Computed values

compound & symmetry & experiment & functional & volume [Å³ per atom] \\
\hline
Hf3NiO & Cmcm & - & r2SCAN & 15.4 \\
CaErTe$_2$ & R$\bar{3}$m & - & r2SCAN+rVV10 & 29.5 \\
Sc$_3$AsTe$_2$ & C2/m & - & vdW-DF3-opt2 & 23.3 \\
Bi$_2$MgSnO$_6$ & P2$_1$/c & - & r2SCAN+rVV10 & 12.6 \\
BiInTa$_2$O$_8$ & P2/c & - & r2SCAN+rVV10 & 12.6 \\
ordered Hf$_{0.5}$Ti$_{0.5}$Se$_2$ & P2/m & - & r2SCAN+rVV10 & 23.7 \\
ThZnAsN & P4/nmm & - & r2SCAN & 18.9 \\
Ag$_3$TaS$_4$ & P$\bar{4}$3m & - & HSE06 & 29.1 \\
Sc$_3$TiNi$_4$ & P4/mmm & - & r2SCAN & 15.1 \\
Mn$_5$PdS$_8$ & C2/m & - & r2SCANh & 19.1 \\
Co4Ga3Ge & Im-3m & - & r2SCAN & 11.7 \\
KCu$_2$Mg$_2$V$_3$O$_{12}$ & C2/c & volume = 12.31 Å³/atom (diffraction) & r2SCAN+U & 12.3 \\
Tl$_6$WO$_{12}$ & R$\bar{3}$ & - & r2SCAN+rVV10 & 13.5 \\
Heusler Ni2ZrIn & Fm-3m & - & r2SCAN & 15.4 \\
Sc3Co2Si3 & Cmcm & - & r2SCAN & 15.6 \\
CuCdMn2O6 & C2/m & - & r2SCAN+U & 11.9 \\
Fe$_8$Zn & I4/mmm & - & r2SCAN & 11.9 \\
pyrochlore Lu2Ge2O7 & Fd-3m & Lu2Ge2O7 (P41212): volume = 12.57 Å³/atom (diffraction) & r2SCAN & 10.7 \\
Ba(BF$_4$)F & Pmn2$_1$ & - & r2SCAN & 13.6 \\
ordered AgGaTe$_{0.5}$Se$_{1.5}$ & C2 & - & r2SCAN & 26.3 \\
CeMgAu & P$\bar{6}$2m & - & r2SCAN & 24.6 \\
Mn$_4$RuAl$_5$ & P4/m & - & r2SCAN & 13.9 \\
Y3HgS & Pnma & - & r2SCAN & 25.8 \\
CaGdAlO$_4$ & Aem2 & - & r2SCAN & 11.4 \\